Computed values

| Formula | Space group | Case | Theory | Remark | Result | experiment |
|---|---|---|---|---|---|---|
| BaSF | #12 | - | SevenNet-0 (machine-learned potential) | - | volume 23.4 Å³ per atom | volume 22.68 Å³/atom (293 K, diffraction) |
| Pd3Se | Cmcm | - | hybrid DFT (HSE06) | - | calculated band gap 0.00 eV | - |
| Hf4ZnN2 | P21/m | neutral Hf-on-Zn antisite, 28-atom cell, from the pure elements | hybrid DFT (HSE06) | doubtful: it includes the strain energy of another functional's geometry | formation energy 3.36 eV | - |
| RhSn2 | #140 | point defect In_Sn, 1 of 16 replaced | r²SCAN+rVV10+SOC | - | density of states within about 0.4 eV of the Fermi level 0.363 states/eV per atom | - |
| SnTe3 (110) | #123 | film thickness 12.6 Å | r²SCAN+rVV10 | doubtful | work function 4.56 eV | - |
| Cs2AgIrCl6 | #225 | point defect Cu_i^{0}, 30-site supercell, all Δμ = 0 relative to the elemental phases | TM | doubtful: it includes the strain energy of another functional's geometry | formation energy 2.33 eV | - |
| NbMnFeAl (110) | #216 | film thickness 8.3 Å | DFT-LDA | - | calculated band gap 0.00 eV | - |
| HfMoPt4Si6 | Pm | Al substituting for Si (next to 2 Hf, 2 Mo and 2 Pt), 1 in 12 | PBEsol+DMFT | - | largest lasting moment of a d shell in the paramagnet 0.077 μB; largest instantaneous moment of a d shell 1.688 μB | - |
| CsKCd2Sb2 | P-3m1 | - | DFT (PBEsol) | - | shear modulus (Hill average) 15.33 GPa; Young's modulus (Hill average) 37.71 GPa; elastic constant C11 71.03 GPa; elastic constant C12 26.38 GPa; elastic constant C13 8.31 GPa; elastic constant C33 22.30 GPa | - |
| In8PAs7 | #8 | point defect Sb_As (site 4 of 7), 1 of 21 replaced | DFT (r2SCAN) | - | lattice constant a 7.471 Å; lattice constant b 4.314 Å; lattice constant c 28.29 Å; mean distance from the doped site to its 4 nearest neighbours 2.779 Å; change in volume per atom 0.921 % | - |
| LaCoIr | #74 | - | rMS-RPBEl | - | density of states within about 0.4 eV of the Fermi level 1.112 states/eV per atom | - |
| Nb4Co3IrPb4 | P-43m | - | DFT (PBEsol) | - | bulk modulus 162 GPa | - |
| wolframite-type gallium tantalate (001) | - | film thickness 7.4 Å | hybrid DFT (HSE06) | - | surface energy 1.51 J/m² | - |
| W3Mo2S10 | - | two-dimensional crystal | DFT (r2SCAN) | - | electron affinity 4.22 eV | - |
| Ti2V2GeSi | #99 | point defect Mo_V, 1 of 8 replaced | r²SCAN+SOC | doubtful: it includes the strain energy of another functional's geometry | substitution energy 0.26 eV | - |
| PdAuSnBi | #156 | point defect Au_Pd^{0}, 36 atoms per supercell | hybrid DFT (HSE06) | - | density of states within about 0.4 eV of the Fermi level 0.368 states/eV per atom | - |
| Ga3AlP2As2 | #38 | point defect In_Al, 1 of 4 replaced | DFT (PBEsol) | - | calculated widest gap near the Fermi level 1.014 eV; calculated gap between filled and empty levels 1.014 eV | - |
| Ba4PtO6 | R-3c | neutral Ba interstitial, 44-atom cell | SCAN+rVV10 | - | net spin moment of the cell 2 μB; largest spin moment on one atom 0.523 μB | - |
| La5Ge2Te | #69 | point defect V_Ge^{0} (site 1 of 2), 32-site supercell, all Δμ = 0 relative to the elemental phases | DFT-LDA | doubtful: it includes the strain energy of another functional's geometry | formation energy 2.68 eV | - |
| Ca2Pt3AlGe4 | #115 | point defect Ca_i^{0}, 30-site supercell, all Δμ = 0 relative to the elemental phases | DFT (r2SCAN) | - | formation energy 2.48 eV | - |
| Zr2InN | - | (11-20) film, about 10 Å thick (on the ordered crystal's own axes), with Ga for the outermost In | DFT (r2SCAN) | - | density of states within about 0.2 eV of the Fermi level 0.453 states/eV per atom | - |
| Ta3Mo4Cr | P4/mmm | - | hybrid DFT (HSE06) | - | density of states within about 0.2 eV of the Fermi level 0.417 states/eV per atom | - |
| LuH2O2Cl (010) | #11 | film thickness 3.5 Å | hybrid DFT (HSE06) | - | electron affinity 1.58 eV | - |
| NbVO5 | #11 | - | hybrid DFT (HSE06) | - | formation energy -2.53 eV per atom | - |
| Ga2NAs | #8 | point defect V_Ga^{0} (next to 2 As and 2 N), 32 atoms per supercell | DFT (PBEsol) | - | density of states within about 0.4 eV of the Fermi level 0.214 states/eV per atom | - |
| CaHgI2 (11-20) | #166 | film thickness 11.0 Å | DFT (r2SCAN) | - | surface energy 0.21 J/m² | - |
| Mg2Cd2Zn4Te3Se5 | #6 | - | DFT (PBEsol) | - | volume 27.0 Å³ per atom | - |
| Sb2S2Se | C2/m | As substituting for S (3-fold site), 1 in 12 | rev-vdW-DF2 | doubtful: it includes the strain energy of another functional's geometry | substitution energy 1.23 eV | - |
| ScInAl2N4 | P3m1 | neutral Al vacancy (site 3 of 4), 48-atom cell | MN15 | doubtful | calculated widest gap near the Fermi level 2.446 eV | - |
| Sr5Zn2 | C2/c | (100) surface, 9.1 Å film | DFT (r2SCAN) | - | mean distance to the nearest neighbour 3.240 Å; distance between the film's outermost nuclei 7.870 Å; shortest distance between two atoms 3.207 Å | - |
| Sr2SeBr2 | #166 | - | HSE06+D3 | - | calculated band gap 4.44 eV | - |
| B-type yttrium oxide | - | point defect Ba_Y (site 2 of 3), 1 of 12 replaced | DFT (r2SCAN) | - | net spin moment of the cell 1 μB; largest spin moment on one atom 0.468 μB | - |